Task: estimate the GGA-PBE result for PbZnS2 (R-3m, no. 166).
Answer: Voigt–Reuss–Hill shear modulus 15.24 GPa, Hill-averaged Young's modulus 42.48 GPa, C11 85.32 GPa, C12 61.36 GPa and C13 49.02 GPa

Task: estimate the PET-MAD-S 1.6 (machine-learned potential) result for ZrSiC2 (P3m1) (remark: doubtful: the cell is unstable against strain in DFT).
Answer: Voigt–Reuss–Hill shear modulus 82.19 GPa, Hill-averaged Young's modulus 211.4 GPa, C11 298.2 GPa, C12 88.05 GPa, C13 88.29 GPa and C33 362.2 GPa

Q: What does PET-OMat-S (machine-learned potential) give for RuIrNi (I4mm)?
A: The Voigt–Reuss–Hill shear modulus is 148.2 GPa, the Hill-averaged Young's modulus is 374.6 GPa, the C11 is 506.3 GPa, the C12 is 124.2 GPa, the C13 is 196.9 GPa and the C33 is 342.8 GPa.

Q: What does PET-OMat-S (machine-learned potential) give for Pt2PdCoSi4 (Pm, no. 6)?
A: The Voigt–Reuss–Hill shear modulus is 71.25 GPa, the Hill-averaged Young's modulus is 187.7 GPa, the polycrystalline Poisson's ratio ν (Hill average) is 0.317, the longitudinal sound velocity vl (polycrystalline) is 5.242 km s⁻¹, the polycrystalline shear wave velocity is 2.714 km s⁻¹ and the Debye characteristic temperature from elastic data is 372.4 K.

Task: estimate the MACE-MPA-0 (machine-learned potential) result for Ba3Hf2SnO9 (P-3m1, no. 164).
Answer: Voigt–Reuss–Hill shear modulus 91.27 GPa, Hill-averaged Young's modulus 227.5 GPa, C11 270.8 GPa, C12 88.43 GPa, C13 89.74 GPa and C33 268.5 GPa

Q: What does MACE-MPA-0 (machine-learned potential) give for LaB12Ge (P4/mmm, no. 123)?
A: The Voigt–Reuss–Hill shear modulus is 46.78 GPa, the Hill-averaged Young's modulus is 129.7 GPa, the C11 is 364.9 GPa, the C12 is 105.8 GPa, the C13 is 99.83 GPa and the C33 is 365.5 GPa.

Task: estimate the PET-OMat-S (machine-learned potential) result for YGa3 (Pm-3m, no. 221) (using the YAl3 cell parameters).
Answer: Voigt–Reuss–Hill shear modulus 34.74 GPa, Hill-averaged Young's modulus 88.41 GPa, C11 113.3 GPa, C12 40.49 GPa, C44 33.65 GPa and polycrystalline Poisson's ratio ν (Hill average) 0.273

Q: What does MACE-MPA-0 (machine-learned potential) give for TiCo6Si2Ge4 (P-6m2, no. 187)?
A: The Voigt–Reuss–Hill shear modulus is 92.91 GPa, the Hill-averaged Young's modulus is 239.7 GPa, the C11 is 292.7 GPa, the C12 is 116.9 GPa, the C13 is 119.3 GPa and the C33 is 442.8 GPa.

Experimentally, PbZr0.5Ti0.5O3 (alloy) has a shear modulus of 30 GPa (ceramic, sample possibly porous).
Q: What does GGA-PBE give for lead zirconate titanate 50/50 (Pb2ZrTiO6) (P4/mmm, no. 123)?
A: The Voigt–Reuss–Hill shear modulus is 83.31 GPa, the Hill-averaged Young's modulus is 213.7 GPa, the total energy with respect to the R3m structure is 35.26 meV atom⁻¹, the polycrystalline Poisson's ratio ν (Hill average) is 0.282 and the longitudinal sound velocity vl (polycrystalline) is 5.876 km s⁻¹.

Q: What does r2SCAN+D3(BJ) give for LiAsBr4 (C2/m)?
A: The Voigt–Reuss–Hill shear modulus is 10.48 GPa, the Hill-averaged Young's modulus is 26.29 GPa and the polycrystalline Poisson's ratio ν (Hill average) is 0.254.

Experiment gives TaHfC2 (alloy, Fm-3m) a Young's modulus of 559.3 GPa.
Q: What does PET-OMAD-S (machine-learned potential) give for TaHfC2 (P-3m1)?
A: The Voigt–Reuss–Hill shear modulus is 148.8 GPa, the Hill-averaged Young's modulus is 373.2 GPa, the C11 is 446.6 GPa, the C12 is 104.6 GPa, the C13 is 154.8 GPa and the C33 is 586.3 GPa.

Q: What does MACE-MPA-0+D3(BJ) (machine-learned potential) give for Sc2GaAlO6 (R3, no. 146)?
A: The Voigt–Reuss–Hill shear modulus is 86.84 GPa, the Hill-averaged Young's modulus is 226.7 GPa, the C11 is 334.0 GPa, the C12 is 157.3 GPa, the C13 is 117.6 GPa and the C33 is 301.0 GPa.

Task: estimate the SevenNet-0 (machine-learned potential) result for Ir2PdNiSi4 (Pm, no. 6) (remark: doubtful: it relaxed to a cell whose proportions differ from the given one's by over 8%).
Answer: Voigt–Reuss–Hill shear modulus 47.89 GPa and Hill-averaged Young's modulus 131.6 GPa

As measured, ZrN (NaCl type, Fm-3m) has a shear modulus of 159 GPa. As measured, ZrN (fcc, Fm-3m) has a Young's modulus of 510 GPa.
Task: estimate the PET-OMat-S (machine-learned potential) result for ZrN (P63/mmc).
Answer: Voigt–Reuss–Hill shear modulus 138.9 GPa, Hill-averaged Young's modulus 346.9 GPa, C11 439.8 GPa, C12 135.7 GPa, C13 113.7 GPa and C33 468.1 GPa

Q: What does PET-OMat-S (machine-learned potential) give for TiNbRu4PtAl3 (Amm2, no. 38)?
A: The Voigt–Reuss–Hill shear modulus is 95.90 GPa, the Hill-averaged Young's modulus is 248.5 GPa, the polycrystalline Poisson's ratio ν (Hill average) is 0.296, the longitudinal sound velocity vl (polycrystalline) is 5.944 km s⁻¹, the polycrystalline shear wave velocity is 3.201 km s⁻¹ and the Debye characteristic temperature from elastic data is 435.6 K.

Q: What does PET-OMat-S (machine-learned potential) give for CdMg7S6Te2 (P3m1, no. 156)?
A: The Voigt–Reuss–Hill shear modulus is 16.07 GPa, the Hill-averaged Young's modulus is 43.25 GPa, the C11 is 70.92 GPa, the C12 is 37.34 GPa, the C13 is 31.67 GPa and the C33 is 76.95 GPa.

Task: estimate the PBE+D3(BJ) result for hafnium(IV) selenide (HfSe2) (P63/mmc, no. 194).
Answer: Voigt–Reuss–Hill shear modulus 18.74 GPa, Hill-averaged Young's modulus 48.64 GPa and E − E_1T 176.9 meV atom⁻¹

Experiment gives Ge (Fd-3m) a shear modulus of 52 GPa (300 K, sqrt(C44(C11-C12)/2) from single-crystal constants), a Young's modulus of 138 GPa, a C11 of 128.5 GPa (300 K), a C12 of 47.9 GPa (diamond, single crystal), a C44 of 66.799 GPa (diamond, single crystal, 298 K) and a Poisson's ratio of 0.278 (diamond cubic, 125 to 375 K).
Task: estimate the GFN1-xTB (tight binding) result for diamond-cubic germanium.
Answer: Voigt–Reuss–Hill shear modulus 32.58 GPa, Hill-averaged Young's modulus 84.51 GPa, C11 103.7 GPa, C12 52.20 GPa, C44 38.12 GPa and polycrystalline Poisson's ratio ν (Hill average) 0.297

Q: What does PET-OMat-S (machine-learned potential) give for Au5Sb (R32, no. 155)?
A: The Voigt–Reuss–Hill shear modulus is 17.62 GPa, the Hill-averaged Young's modulus is 50.29 GPa, the C11 is 132.3 GPa, the C12 is 99.36 GPa, the C13 is 109.1 GPa and the C33 is 141.5 GPa.

Task: estimate the PBE+D3(BJ) result for In3P2As (P3m1, no. 156).
Answer: Voigt–Reuss–Hill shear modulus 29.17 GPa, Hill-averaged Young's modulus 75.46 GPa, C11 106.3 GPa, C12 41.89 GPa and C13 34.19 GPa

Task: estimate the MACE-MPA-0 (machine-learned potential) result for In2AlP2As (P3m1).
Answer: Voigt–Reuss–Hill shear modulus 27.94 GPa, Hill-averaged Young's modulus 73.74 GPa, C11 116.8 GPa, C12 49.84 GPa, C13 38.46 GPa and C33 125.4 GPa

Q: What does PET-OMAD-S (machine-learned potential) give for ZrTaSi2 (Pmmm)?
A: The Voigt–Reuss–Hill shear modulus is 54.09 GPa, the Hill-averaged Young's modulus is 145.3 GPa, the polycrystalline Poisson's ratio ν (Hill average) is 0.343, the longitudinal sound velocity vl (polycrystalline) is 5.228 km s⁻¹, the polycrystalline shear wave velocity is 2.554 km s⁻¹ and the Debye characteristic temperature from elastic data is 335.9 K.

In experiments on Co (Fm-3m), the Young's modulus is 199.7 GPa (β (fcc), 298 K), the C11 is 225 GPa (298 K), the C12 is 160 GPa (298 K) and the C44 is 92 GPa (298 K). In experiments on Co (P63/mmc), the shear modulus is 76.5 GPa.
Q: What does PET-OMat-S (machine-learned potential) give for face-centered cubic cobalt metal?
A: The Voigt–Reuss–Hill shear modulus is 97.32 GPa, the Hill-averaged Young's modulus is 244.9 GPa, the C11 is 240.7 GPa, the C12 is 132.7 GPa and the C44 is 144.3 GPa.

Q: What does PET-OMAD-S (machine-learned potential) give for Sn3GeSi8 (Cm, no. 8)?
A: The Voigt–Reuss–Hill shear modulus is 37.42 GPa and the Hill-averaged Young's modulus is 95.10 GPa.